HSE06 run on ordered InTe0.5S0.5 (110) in Pmn2_1, film 6.3 angstroms in thickness finished: computed minimum direct band gap = 2.285 eV
LDA run on monoclinic Cu2SiS3 in Cc finished: computed minimum direct band gap = 1.176 eV [expt.: band gap = 2.56 eV (powder)]
HSE06 run on ordered In0.5Al0.5As in P3m1 finished: computed minimum direct band gap = 1.373 eV
HSE06 run on CsAgSnCl6 in P312, (11-20) surface, 13.6 Å film finished: computed minimum direct band gap = 3.063 eV
HISS+SOC run on Sb2OSSe in C2/m finished: computed minimum direct band gap = 1.851 eV
HISS run on HgZnSSe in P2221 finished: computed minimum direct band gap = 1.528 eV
r²SCAN+D4 run on TlK2PO4 in Imm2 finished: computed minimum direct band gap = 4.271 eV
HISS+SOC run on Cs2RuO2Cl4 in I4/mmm finished: computed minimum direct band gap = 4.026 eV
rev-vdW-DF2 run on barium magnesium sulfide (BaMgS2) in Pnma, (001) surface, film 6.9 angstroms in thickness finished: computed minimum direct band gap = 2.293 eV
HSE06 run on In2AlAs3 in Cmc21, (110) surface, 12.4 Å film finished: computed minimum direct band gap = 1.752 eV
HISS run on gallium telluride (Ga2Te5) in C2/m, two-dimensional crystal, 1L finished: computed minimum direct band gap = 1.895 eV [expt.: Ga2Te5 (I4/m): smallest direct gap = 1.36 eV (film, optical absorption corrected for scattering)]
HISS run on AlB5N6 in C2, (100) surface, 4.0 Å film finished: computed minimum direct band gap = 2.452 eV
HSE06 run on CsScCdBr6 in P312, (11-20) surface, 3.5 Å film finished: computed minimum direct band gap = 4.549 eV
HSE06+D3 run on ZrHf4S5Se5 in Cm, two-dimensional crystal, 1L finished: computed minimum direct band gap = 1.544 eV
r2SCAN run on Sr4O3F2 (010) in C2/m, film 3.6 angstroms in thickness finished: computed minimum direct band gap = 2.509 eV
HSE06 run on GeO2 (100) in Pnma, film 7.2 angstroms in thickness finished: computed minimum direct band gap = 4.304 eV [expt.: bulk GeO2 (rutile, P42/mnm): band gap = 4.68 eV]